DFT results

Ca5N5Nb in Cm by r²SCAN -> distance to the next valence band 0.00 eV
C13H15ClMoO3 in P-1 by r2SCAN+rVV10 -> energy above hull 171 meV/atom, cohesive energy 4.87 eV/atom, density 1.72 g/cm³
Cl5CsCuSc in C2/c by r2SCAN+rVV10 -> nearest neighbours (Cu–Cl) 2.31 Å, nearest neighbours (Sc–Cl) 2.47 Å, nearest neighbours (Cs–Cl) 3.30 Å
chromium(III) nitride in P63/mmc by r²SCAN -> electrons per atom (filled shells, Cr 3d) 4.4, band centre from the valence band top (filled shells, Cr 3d) -2.61 eV, electrons per atom (filled shells, N 2p) 4.2, band centre from the valence band top (filled shells, N 2p) -4.23 eV
Am3Cr4LaO12 in Pm by r2SCAN+U -> mean Bader charge (La) 2.14 e, mean Bader charge (Cr) 1.86 e, mean Bader charge (Am) 2.08 e, mean Bader charge (O) -1.32 e
AuI2Na in R-3m by r2SCAN+rVV10 -> volume 39.2 Å³/atom
CsCu2F5 in P21/c by r2SCAN+U -> electrons per atom (filled shells, Cs 5p) 6.0, band centre from the valence band top (filled shells, Cs 5p) -5.42 eV, electrons per atom (filled shells, Cu 3d) 9.1, band centre from the valence band top (filled shells, Cu 3d) -2.83 eV, electrons per atom (filled shells, F 2p) 5.7, band centre from the valence band top (filled shells, F 2p) -2.81 eV
Ba2CaO6Pu in C2/m by r2SCAN+U -> electrons per atom (filled shells, Ba 5p) 5.9, band centre from the valence band top (filled shells, Ba 5p) -11.50 eV, electrons per atom (filled shells, Pu 6d) 1.7, band centre from the valence band top (filled shells, Pu 6d) -3.54 eV, electrons per atom (filled shells, Pu 5f) 4.7, band centre from the valence band top (filled shells, Pu 5f) -2.17 eV
Na2Ag2ThTe4 in C2/m by r2SCAN+rVV10 -> formation energy -0.92 eV/atom
Ag6GeMnS8 in F-43m by r²SCAN -> log moment slope with log volume 2.40, hydrostatic bulk modulus 61.7 GPa
In2Sn in R-3m by r²SCAN -> unscreened plasma energy of free electrons 8.23 eV, least unscreened plasma energy over polarisations 7.30 eV, lowest plasmon 12.03 eV, plasmonic quality −ε1/ε2 at 633 nm 1.4, sunlight absorbed by an opaque piece 16 %, daylight through a 10 nm film 11 %
C5H3Cl2NS5 in P-1 by r2SCAN+rVV10 -> mean Bader charge (C) 0.25 e, mean Bader charge (H) 0.08 e, mean Bader charge (N) -1.29 e, mean Bader charge (S) 0.04 e, mean Bader charge (Cl) -0.18 e
NbSeBr3 in P2/c by r2SCAN+rVV10 -> bulk modulus 17 GPa
F7O3Os2 in P21/c by r2SCAN+rVV10 -> volume 12.9 Å³/atom [experimental value: volume = 13.55 Å³/atom (133 K, diffraction)]
CaMg2O6Te in R3 by r²SCAN -> calculated least direct gap 4.16 eV, calculated band gap with spin-orbit coupling 3.86 eV
Au2BaIn5 in C2/m by r²SCAN -> elastic constant (C46) -4.4 GPa